Computed values

According to PBE, MgCdZn₂O₄ [Pm] has an electron effective mass m* of 0.17 m0.

At the r2SCAN+D3(BJ) level, a two-dimensional structure of Sn₄Se₅S₃ [Cm] (2-layer) (remark: doubtful) shows an electron effective mass m* of 0.34 m0.

According to r²SCAN, In₆Al₂As₅PSb₂ [Imm2] has an electron effective mass m* of 0.04 m0.

According to PBE, AlIn₂Ga₃P₆ [Cm] (remark: doubtful) has an electron effective mass m* of 0.23 m0.

According to PBEsol, K₄Ag₂SbAs [Amm2] has an electron effective mass m* of 0.27 m0.

According to GLLB-SC, BiSbI₆ [R3] has an electron effective mass m* of 0.55 m0.

According to rSCAN, a two-dimensional structure of AlCl₃ [C2/m] (1 ML) has an electron effective mass m* of 1.31 m0.

At the PBE level, BiSb₃SeTe₅ [Cm] shows an electron effective mass m* of 0.15 m0.

At the PBEsol level, Ba3SrSn4O12 [Im-3m] shows an electron effective mass m* of 0.16 m0.

According to PBEsol, MgScGaO₄ [R3m] has an electron effective mass m* of 0.41 m0.

According to PBE, W3MoSe3S3Te2 [Pm] has an electron effective mass m* of 0.69 m0.

According to PBEsol, zinc-blende CdTe has an electron effective mass m* of 0.06 m0. Measurements on it find an electron mass of 0.096 m_e.

According to SCAN, a sheet of InGaS2 [R3m] (3 layers) has an electron effective mass m* of 0.23 m0.

According to LDA, a two-dimensional structure of rhombohedral Bi₂Se₃ [R3̄m] (2-layer) has an electron effective mass m* of 0.09 m0.

According to r2SCAN+D3(BJ), a two-dimensional structure of WMoS₂Se₂ [Pm] (1 ML) has an electron effective mass m* of 0.40 m0.

At the PBE level, MgCdAl₄S₈ [F4̄3m] shows an electron effective mass m* of 0.45 m0.

At the PBEsol level, InAlS3 [Cc] shows an electron effective mass m* of 0.27 m0.

According to PBE+D3(BJ), Zn2SeTe [P2] has an electron effective mass m* of 0.06 m0.

At the r2SCAN+rVV10 level, a two-dimensional structure of WMoO₆ [Pmn2₁] (2-layer) shows an electron effective mass m* of 0.52 m0.

At the optB88-vdW level, W₂Se₃S [Cm] (remark: doubtful) shows an electron effective mass m* of 0.47 m0.

At the PBE level, ScAlO₃ [Cm] shows an electron effective mass m* of 1.97 m0.

At the PBEsol level, MgTa₂O₆ [Amm2] (remark: doubtful) shows an electron effective mass m* of 1.43 m0.

According to LDA (VWN), a two-dimensional structure of 2H-WS₂ [P6₃/mmc] (2-layer) has an electron effective mass m* of 0.60 m0.

At the PBEsol level, SnGeSi₈ [P1] (remark: doubtful) shows an electron effective mass m* of 0.26 m0.